formula & space group & case & functional & remark & result & experiment \\
\hline
Hf3ZrC2 & Pm & +1% uniaxial strain along [010] & SevenNet-l3i5 (machine-learned potential) & - & energy difference ΔE with respect to the unstrained lattice 0.944 meV/atom; uniaxial tensile stress (negative in compression) 1.776 GPa & - \\
L12 PtNi$_3$ & - & - & TM & - & V/N 12 Å3/atom & - \\
Ni$_2$Al$_3$ & I4/mmm & +2.4% uniaxial strain along [100], other dimensions held & r2SCAN meta-GGA & - & mean nearest-neighbour (NN) spacing 2.477 Å; shortest center-to-vertex distance in the Al coordination polyhedron 2.453 Å; longest center-to-vertex distance in the Al coordination polyhedron 3.037 Å & - \\
cubic K2SiF6 & Fm-3m & - & PBE0@PBE & - & calculated band-gap energy 10.6 eV & optical gap = 9.6 eV (powder, 7.3 K, exciton peak in synchrotron VUV luminescence excitation spectrum) \\
U$_2$Ru$_3$Al & P6$_3$/mmc & - & OFR2 & - & calculated band-gap energy 0.0 eV & - \\
VFe$_2$Pt$_2$ & C2/m & - & PET-OMat-S (machine-learned potential) & - & lowest zone-center optical phonon frequency (negative if imaginary) 112.2 cm^-1 & - \\
Li$_2$TlNbO$_4$ & I$\bar{4}$2m & - & r2SCAN meta-GGA & doubtful & reciprocal of the direction-averaged inverse hole effective mass 3.016 m₀ & - \\
P$_2$S$_3$ (diphosphorus trisulfide) & Pnma & - & MGGAC & doubtful & R(589 nm) 37.87 %; refractive index n (λ = 589 nm) 4.149; Im(ñ) at 589 nm 0.445 & - \\
MgNiO$_2$ & Pmmm & - & DFT (PBEsol) & - & enthalpy of formation -1.7 eV per atom & - \\
PbH$_3$BrClF & Pnma & - & r2SCAN+D3(BJ) & - & longest center-to-vertex distance in the H coordination polyhedron 1.742 Å & - \\
LaZnGeI & R-3m & - & PET-OMat-S+D3(BJ) (machine-learned potential) & without LO-TO splitting & highest optical phonon frequency at Γ 205 cm^-1 & - \\
SnSi4C5 & R3m & - & PET-OMat-S (machine-learned potential) & - & c$_{44}$ 133.0 GPa; Poisson's ratio (Voigt–Reuss–Hill average) 0.166; empirical-model Hv 23.23 GPa; speed of sound (longitudinal, polycrystalline) 9.605 km s⁻¹; shear sound speed (polycrystalline) 6.078 km s⁻¹; Debye temperature Θ$_D$ from the average sound velocity 879.2 K & - \\